When ordered Hg0.25Zn0.75 (P-6m2, No. 187) is calculated with r2SCAN, the volume per atom is 17.4 Å^3/atom.
When CsZnCl3 (Immm, No. 71) is calculated with r2SCAN, the volume per atom is 32.3 Å^3/atom.
We ran r2SCAN on Tl4BSe2SCl (Cm, No. 8) and found that its volume per atom is 29.8 Å^3/atom.
We ran r2SCAN+rVV10 on Ba2Ag2I (R-3m, No. 166) and found that its volume per atom is 36.0 Å^3/atom.
When Cs7GaP8O24 (P1, No. 1) is calculated with r2SCAN+rVV10, the volume per atom is 17.8 Å^3/atom.
We ran r2SCAN+rVV10 on CsInBr3 (P21/c) and found that its volume per atom is 36.9 Å^3/atom.
We ran r2SCAN+rVV10 on Ba2InSbSe5 (Cmc21, No. 36) and found that its volume per atom is 29.9 Å^3/atom. In the lab, it shows a volume of 29.56 Å³/atom (153 K, diffraction).
We ran r2SCAN on YPd2Al3 (P6/mmm, No. 191) and found that its volume per atom is 17.4 Å^3/atom.
We ran r2SCAN on Li2MoF5 (C2/m) and found that its volume per atom is 12.2 Å^3/atom.
When Ra2MgF6 (I4/mmm, No. 139) is calculated with r2SCAN, the volume per atom is 15.8 Å^3/atom.
When CuSeCN (cuprous selenocyanate) (P63mc, No. 186) is calculated with r2SCAN+rVV10, the volume per atom is 19.2 Å^3/atom.
When K2BaNi2P2 (C2/m, No. 12) is calculated with r2SCAN+rVV10, the volume per atom is 23.5 Å^3/atom.
When Co2FeSi (Fm-3m) is calculated with r2SCAN, the volume per atom is 11.0 Å^3/atom.
When BaPd3In2 (P6mm, No. 183) is calculated with r2SCAN, the volume per atom is 22.0 Å^3/atom.
When ThBe2B6 (Immm, No. 71) is calculated with r2SCAN, the volume per atom is 9.1 Å^3/atom.
When NaLiZn2P2 (Pmc21) is calculated with r2SCAN+rVV10, the volume per atom is 15.9 Å^3/atom.
We ran r2SCAN+rVV10 on PbBrCl3 (P-1, No. 2) and found that its volume per atom is 28.0 Å^3/atom.
We ran BEEF-vdW on InGaTeO6 (P312, No. 149) and found that its volume per atom is 12.0 Å^3/atom.
We ran r2SCAN on Li3Sn (R-3m) and found that its volume per atom is 17.9 Å^3/atom.
When Li3La3W2O12 (P1, No. 1) is calculated with r2SCAN, the volume per atom is 12.3 Å^3/atom.
When Zr3PbH (Pm-3m, No. 221) is calculated with r2SCAN, the volume per atom is 18.4 Å^3/atom.
We ran r2SCAN on Zr3C2N (P-3m1) and found that its volume per atom is 12.8 Å^3/atom.
We ran r2SCAN on MgV5H6 (C2/m, No. 12) and found that its volume per atom is 8.8 Å^3/atom.
We ran r2SCAN on ZrBeZn (P63/mmc, No. 194) and found that its volume per atom is 15.3 Å^3/atom.
When NaCa3Rh3H12 (R-3m, No. 166) is calculated with r2SCAN, the volume per atom is 9.9 Å^3/atom.
When HgF2·H2O (Cm) is calculated with r2SCAN+rVV10, the volume per atom is 11.2 Å^3/atom.
When WOSCl (C2/m, No. 12) is calculated with r2SCAN+rVV10, the volume per atom is 19.1 Å^3/atom.
We ran r2SCAN+rVV10 on AlBiPo (R-3m, No. 166) and found that its volume per atom is 35.1 Å^3/atom.
We ran r2SCAN on AgHS (R3m) and found that its volume per atom is 17.3 Å^3/atom.
When Th3PdBe2Al3 (P-62m, No. 189) is calculated with r2SCAN, the volume per atom is 20.4 Å^3/atom.
We ran PBEsol on AgBe2AlS4 (R3m, No. 160) and found that its volume per atom is 16.0 Å^3/atom.
When SrCaPb2Te4 (P4/mmm) is calculated with r2SCAN, the volume per atom is 35.1 Å^3/atom.